In the lab, KSnSb (P63mc) shows a band gap of 0.54 eV (powder, diffuse reflectance). Calculations on KSnSb (space group P6_3mc) with HSE06 hybrid DFT yield a theoretical Eg of 0.8 eV.
Calculations on Ta8Nb (space group I4/mmm) with r2SCAN meta-GGA yield a hyperbolic bandwidth of 0.00 eV, a C* of 11, a perceptual lightness L* of 69, a red–green coordinate a* of 10, a b* of -4 and a minimum plasma frequency over polarization directions of 7.82 eV.
Calculations on Hf2SnN4 (space group Fd-3m) with HSE06 hybrid DFT yield an enthalpy of formation of -1.1 eV atom⁻¹.
Calculations on Cs2CaTe2 (space group Ibam) with r²SCAN+rVV10 yield a mean refractive index change per unit pressure of 33.52 10⁻³ per GPa, a maximum acousto-optic figure of merit M2 for longitudinal waves of 41.9 10⁻¹⁵ s³/kg and a Brillouin figure (n⁷p²/ρv)_max of 387.5 10⁻⁹ m² s/kg.
With r²SCAN+rVV10, we obtain for HgPtS2 (space group P2_1/c) an enthalpy of formation of -0.4 eV atom⁻¹.
Calculations on CaGeTe2 (space group Fd-3m) with r²SCAN+rVV10 yield a mass density of 5.18 g/cm³, an energy above the lowest-energy combination of other phases of 101 meV/atom and an atomisation energy per atom of 3.72 eV atom⁻¹.
Calculations on BaNiS2 (space group P4/nmm) with r2SCAN meta-GGA yield a net magnetization of 0.0 μ_B/atom.
Calculations on CsLaHg2Cd2 (space group P63/mmc) with r2SCAN meta-GGA yield an unscreened plasma frequency ωp from the r²SCAN functional of 3.45 eV, an electrical resistivity due to phonon scattering at 77 K, calculated with Ziman's formula and the r2SCAN functional of 14.17 uOhm cm, a temperature coefficient of the phonon-limited resistivity at 300 K in r2SCAN of 0.34 % per K, a Drude relaxation time at 300 K (r2SCAN) of 6.7 fs, a maximum-to-minimum directional resistivity ratio of 6.63 and a ρel-ph (T = 300 K, lowest-resistivity direction) of 44.08 uOhm cm.
Calculations on Na2AgBi (space group P4/mmm) with r²SCAN+rVV10 yield a theoretical Eg of 0.0 eV.
Calculations on SbTe3 (space group R-3m) with r²SCAN+rVV10 yield an enthalpy of formation of -0.1 eV atom⁻¹.
With linear response in r²SCAN, we obtain for YC4 (space group Cmcm) an electron-phonon coupling parameter λel-ph of 0.38.
Calculations on YScCl3 (space group C2/m) with r²SCAN+rVV10 yield a net magnetization of 0.0 μ_B/atom.
With r2SCAN meta-GGA, we obtain for BaAg (space group Pm-3m) a net magnetization of 0.0 μ_B/atom.
With r²SCAN+rVV10, from the optical spectrum, we obtain for K2Na6Ni3Ga4 (space group P-3m1) a plasma frequency of the conduction electrons of 4.13 eV.
Calculations on Bi2OTe2 (space group R-3m) with r²SCAN+rVV10 yield a net magnetization of 0.0 μ_B/atom.
With an optimally tuned hybrid (PBE-based), we obtain for AgI3 (space group C2) a tuned amount of Fock exchange in the short range of 43.8 % and a WF spread Ω for the orbital used to tune the hybrid of 2.20 Å².
With r²SCAN+rVV10, we obtain for Cs2GeO3 (space group C2/m) an εs of 8.
Calculations on RbCaSb (space group P4/nmm) with HSE06 hybrid DFT yield a theoretical Eg^dir of 2.39 eV.
With r2SCAN meta-GGA, we obtain for FeCo2P6 (space group Pnnm) (remark: without LO-TO splitting) a highest Γ-point phonon frequency of 505 cm⁻¹.
Calculations on delta-AlO(OH) (space group Pmn2_1) with a switching path (energies and Berry phases in r²SCAN+D4) yield an ideal polarisation reversal field of 21.4 MV/cm.
With r2SCAN meta-GGA, we obtain for SrPb2Sn (space group P3m1) (species: O2) an exothermicity of the O2 uptake reaction of 8.28 eV per molecule and an O2 mass uptake (step 1) of 0.9 %.
With DFT (PBEsol), we obtain for MgGa2 (space group P63/mmc) an ωln of 7.5 meV, a defect-free London length λL of 42 nm, an intrinsic coherence length ξ0 of 910 nm, a relative width of the superconducting gap distribution on the Fermi surface of 53 % and a twice the first moment of the Eliashberg function α²F(ω) of 110 meV².
With PBEsol, Reuss's bound at 300 K, we obtain for Nb5B3C (space group Cmcm) a Reuss-averaged bulk modulus at 300 K (PBEsol) of 251.8 GPa.
Calculations on β-GaO(OH) (space group Pmn21) with r2SCAN meta-GGA yield an εs of 12.